| Crystal | Space group | System | experiment | Method | Remark | Result |
|---|---|---|---|---|---|---|
| strontium metatantalate | P-31m | - | SrTa2O6 (Pnma): volume 13.12 Å³/atom (diffraction) | HSE06 | - | mean atomic volume 14.5 Å³/atom |
| W2MoCo3 | Pmm2 | (110) surface, 8.5 Å film | - | AM05 | - | vacuum work function 4.52 eV |
| Mg2Zn2S3Se | R3m | - | - | HSE06 | - | calculated width of the largest electronic gap close to E_F 3.071 eV; calculated ε(lowest unoccupied) − ε(highest occupied) 3.071 eV |
| TiCrC2 | P6_3/mmc | neutral vacant chromium site (Va_Cr), 32-atom simulation cell, with respect to the elemental phases | - | MS1 | doubtful: it includes the strain energy of another functional's geometry | ΔE_f 4.70 eV |
| Sc5GeTe5 | C2/m | - | - | SG4 | doubtful: it includes the strain energy of another functional's geometry | ΔE_f -1.16 eV/atom |
| Co4Fe3Ni | P-6m2 | - | - | MEAM (force field) | - | bulk modulus B 208 GPa |
| SrPd3Au2 | P6/mmm | neutral vacant gold site (Va_Au), 36-atom simulation cell, with respect to the elemental phases | - | PET-OMat-S (machine-learned potential) | - | ΔE_f 1.28 eV |
| In7NP6 | Cm | arsenic on the phosphorus site (As_P) (site 3 of 3), 1/12 substitution | - | rVV10 | doubtful: it includes the strain energy of another functional's geometry | substitution energy E_sub 0.10 eV |